Simulation summary

- Cs1 Rb2 Te4 V1 (space group Cmc21): DFT-HSE06 theoretical Eg 1.6 eV
- Al2 Bi1 S4 (space group P4/nnc): DD-r2SCANH with spin-orbit coupling theoretical Eg 2.8 eV
- ordered ZnSn0.5Ge0.5N2 (space group Pc): DD-r2SCANH with spin-orbit coupling theoretical Eg 2.5 eV
- ZnIn2Te4 (space group I-4): DD-r2SCANH with spin-orbit coupling theoretical Eg 1.6 eV; vs expt.: band gap 1.4 eV (roughly, a direct gap, at an unstated temperature, by optical absorption)
- C8 N8 Ni2 W1 (space group I4/mcm): DFT-HSE06 theoretical Eg 2.5 eV
- Bi1 F16 Na2 Nb3 O4 Ti1 (space group P1): r2SCANh theoretical Eg 5.3 eV
- O3 Pb1 Tl1 (space group R-3): DFT-r2SCAN theoretical Eg 0.0 eV
- Li4 Rh1 (space group I4/m): DFT-PBEsol theoretical Eg 0.0 eV